Within SevenNet-l3i5 (machine-learned potential), rhombohedral Cs₂RhCl₃I₃ (No. 160) is found to have a formation energy from the elements of -1.11 eV per atom.
Within r2SCAN, trigonal Ga₃Al₃PAs₅ (No. 156) is found to have a G_Hill of 47.16 GPa, an aggregate Young's modulus Y (VRH) of 117.7 GPa, an elastic stiffness coefficient c11 of 149.6 GPa, an elastic stiffness coefficient c12 of 47.13 GPa and an elastic stiffness coefficient c13 of 37.18 GPa.
Within PBEsol, orthorhombic iron vanadium arsenide (FeVAs₂) (No. 31) is found to have an average volume per atom of 14.2 Å³/atom.
Within PBEsol, tetragonal Mn-Pt-Ag-Pb compound MnPtAgPb (No. 111) is found to have a formation energy from the elements of 0.13 eV per atom.
Hf3SiNb2N6 (P-3m1) was studied in revPBE, where its computed band gap equals 0.00 eV.
Within PBEsol, rhombohedral ordered Sc₀.₅In₀.₅N (No. 166) (biaxially strained by -1.2% in the (0001) plane) is found to have a (0001) out-of-plane strain of 0.688 %.
orthorhombic Ti-Co-Pt-Al compound TiCoPt₂Al₂ (No. 38) was studied in EAM (force field) (remark: doubtful: it relaxed to a cell whose proportions differ from the given one's by over 8%), where its average volume per atom equals 14.9 Å³/atom.
RbAsF6 (R-3) was studied in LDA, where its average volume per atom equals 13.3 Å³/atom.
monoclinic Zn₂SnGeN₄ (No. 7) (biaxially strained by -1.5% in the (010) plane) was studied in PBE, where its longest Zn bond length in the first coordination shell equals 2.118 Å and its (010) out-of-plane strain equals 1.173 %.
CdHg5Te6 (C2) was studied in PET-OMat-S (machine-learned potential) (remark: without LO-TO splitting), where its maximum zone-center phonon frequency (no LO-TO splitting) equals 172 1/cm.
orthorhombic Ca-Ga-Sn compound Ca₂GaSn (No. 38) was studied in PBEsol, where its formation energy from the elements equals -0.62 eV per atom.
When MnHg (Pm-3m) is measured, the ordered moment is 3.7 μB (powder, for Mn, neutron diffraction). Within PBE, cubic Mn-Hg compound MnHg (No. 221) is found to have a D(E) averaged from about 0.4 eV below to about 0.4 eV above EF of 0.581 states/eV per atom and a largest atomic spin magnetic moment of 3.444 Bohr magnetons.
orthorhombic sodium lithium chromium fluoride (NaLiCr₂F₈) (No. 71) (biaxially strained by +2.4% in the (100) plane) was studied in PBEsol, where its largest atomic spin magnetic moment equals 2.329 Bohr magnetons, its strain energy equals 3.902 meV per atom and its ⟨σ∥⟩ (tension positive) equals 2.084 GPa.
Experimentally, Cs2NaInCl6 (Fm-3m) has a = 10.536 Å (powder X-ray diffraction). elpasolite cesium sodium indium chloride was studied in PBEsol, where its cell length a equals 10.48 Å, its ρ equals 3.555 g/cm^3 and its mean nearest-neighbour distance equals 2.773 Å.
Within PBE, rhombohedral zirconium titanium niobium nitride (Zr₄Ti₂NbN₇) (No. 166) (biaxially strained by -1% in the (0001) plane) is found to have a cell length a of 3.136 Å, a c of 54.73 Å, a ρ of 6.964 g/cm^3, a mean nearest-neighbour distance of 2.218 Å, a minimum distance from Nb to its nearest neighbors of 2.219 Å and a longest Nb bond length in the first coordination shell of 2.219 Å.
Within LDA, monoclinic Hf₃S₂Se₂Te₂ (No. 12) (remark: doubtful) is found to have a D(E) averaged from about 0.2 eV below to about 0.2 eV above EF of 0.162 states/eV per atom.